Calculated properties

compound; symmetry; case; method; remark; highest Γ-point phonon frequency [1/cm]; experiment
Fe₂CoNi intermetallic; P6̄m2, #187; -; PET-OMat-S (machine-learned potential); without LO-TO splitting; 294; -
BaPbZr2O6; Pmm2; -2% biaxial strain in the (001) plane; GGA-PBEsol; without LO-TO splitting; 757; -
cadmium diarsenide; I4₁22, #98; -; r²SCAN; without LO-TO splitting; 257; -
moly disulfide; -; 2D form, +3% uniaxial strain along the shortest lattice vector; PET-OMAD-S (machine-learned potential); without LO-TO splitting; 457; -
Ta3Ag; Pm-3m; -; GGA-PBEsol; without LO-TO splitting; 194; -
1T-niobium(IV) telluride; P3̄m1, #164; (0001) plane strained biaxially by +3%, remaining dimensions unchanged; PBE+D3(BJ); without LO-TO splitting; 246; unstrained NbTe2 (monoclinic distorted 1T, C2/m): highest zone-centre phonon 254.1 cm⁻¹ (Raman spectroscopy)
Ge₅Si; P6̄2m, #189; -; DFT-LDA; without LO-TO splitting; 457; -
tungsten molybdenum silicide (W₂MoSi₆); C222, #21; -; CHGNet 0.3.0 (machine-learned potential); without LO-TO splitting; 319; -